We ran r2SCAN meta-GGA on Y2Si3 [Imm2] and found that its cell volume per atom is 21.5 A^3/atom. When SrGa2O4 [P21/c] (gap: HSE06, wavelength: 589, thickness: 500) is calculated with r²SCAN with independent particles and HSE06's gap, where absorption reaches 1 per μm, the photon energy at α = 1 × 10⁴ cm⁻¹ is 5.02 eV. We ran r²SCAN+U, with HSE06's ε∞ on CsTiVF6 [Imma] and found that its top of the phonon spectrum at Γ with the LO–TO correction applied is 613 1/cm. We ran HSE06 hybrid DFT on LuZnPO [R-3m] and found that its calculated smallest direct gap is 1.85 eV. We ran r2SCAN meta-GGA on Ca2AgTaO6 [P2_1/m] and found that its calculated energy gap is 0.83 eV. When BaMgGe [P4/nmm] is calculated with r2SCAN meta-GGA, the E_form is -0.65 eV/atom. We ran AMSET without the carriers' screening of phonons (r²SCAN's bands fitted to HSE06's, with spin-orbit coupling) on actinium mononitride (AcN) [P6_3mc] and found that its AMSET hole drift mobility at T = 600 K is 7 cm²/Vs, its (S²σ)_max for hole doping (AMSET, T = 600 K) is 7.3 μW/(cm K²), its AMSET thermopower at 600 K for 10¹⁹ cm⁻³ hole doping is 439 μV K⁻¹, its peak p-type ZT at 600 K with an assumed lattice thermal conductivity is 0.34, its AMSET-calculated p-type mobility at 600 K along the axis with the second-highest mobility is 6 cm²/Vs and its Fröhlich scattering rate for holes in the pristine material at 600 K is 187.1 per ps. When wurtzite-derived Mg2PN3 is calculated with DD-RSH-CAM, the calculated energy gap is 6.06 eV. Experiment gives it a band gap of 5.3 eV (powder, N K-edge X-ray emission and absorption spectroscopy). We ran r2SCAN meta-GGA on Pt2RhGe [Fmmm] and found that its E_form is -0.35 eV/atom. When ZnSc2S4 [Fd-3m] is calculated with r2SCAN meta-GGA, the E_form is -1.85 eV/atom. We ran Boltzmann equation in r²SCAN on Sc4InN3 [P6_3/mmc] (remark: without scattering by electrons; metallic, and in good metals electrons carry most of the heat; the lattice part leaves out scattering by electrons, so may be too high) and found that its lattice thermal conductivity anisotropy ratio κ_max/κ_min at 300 K (BTE, r2SCAN) is 2.57, its lattice thermal conductivity along the least conductive direction at 300 K (BTE, r2SCAN) is 6.82 W/mK and its orientationally averaged κ_lat at 300 K from r2SCAN is 13.96 W/mK. We ran r2SCAN meta-GGA on Ni2Pd3 [C2/c] and found that its site magnetic moment (max.) is 1.07 μ_B, its μ_0M_s is 0.47 T, its absolute value of the spin polarization at EF is 74 % and its FM stabilisation energy against the most favourable competing order is 34 meV per magnetic atom.